DFT results

HSE06+D3 run on C4H6N6Se3 [No. 15] finished: calculated E_gap = 2.17 eV
PBEsol run on NaBiS2 [No. 141], +1% uniaxial deformation along [110], cell otherwise fixed finished: calculated E_gap = 0.75 eV; vs lab value: NaBiS2 (alloy, Fm-3m): band gap 1.4 eV (nanostructure, optical absorption)
MGGAC run on C4S6 [No. 14] finished: calculated E_gap = 1.99 eV
r2SCAN+D3(BJ) run on C12H8O4S4 [No. 20], -1.2% (001) biaxial strain finished: calculated E_gap = 1.60 eV
HSE06 run on VMoNi8 [P4/m], +1.6% uniaxial strain along [100], other dimensions held finished: calculated E_gap = 0.00 eV
HSE06 run on Ag4In3Sn3 [P2/c] finished: calculated E_gap = 0.00 eV
DSH run on BiTaO4 [No. 141] finished: calculated E_gap = 4.75 eV; vs lab value: BiTaO4 (phase not stated): band gap 2.7 eV
LDA run on ordered WS0.75Se1.25 [No. 6], -0.8% (001) biaxial strain finished: calculated E_gap = 0.89 eV